Simulation summary

We ran B3LYP on bromellite (BeO) (at the r2SCAN geometry) and found that its calculated least direct gap is 10.17 eV. Experiment gives it a band gap of 10.6 eV (wurtzite).
When rock-salt CrN (Fm-3m) is calculated with PBEsol, harmonic, on the crystal relaxed again in that (remark: relaxed again into space group Pmmn; without LO-TO splitting), the top optical phonon is 551 cm⁻¹. As measured, CrN (Fm-3m) has a highest zone-centre phonon of 403 cm⁻¹ (film, 300 K, far-infrared ellipsometry).
We ran r2SCANh on 1T-ZrS2 and found that its electronic permittivity is 6.89. Experimentally, it has an electronic permittivity of 9.23 (CdI2 type, in the basal plane, 298 K, infrared reflectance).
We ran optB86b-vdW on cubic SrF2 (Fm-3m, cubic) and found that its elastic constant C33 is 123 GPa, its elastic constant C44 is 31.4 GPa and its elastic constant C66 is 31.4 GPa. In the lab, SrF2 (Fm-3m) shows a C44 of 31.7 GPa (single crystal).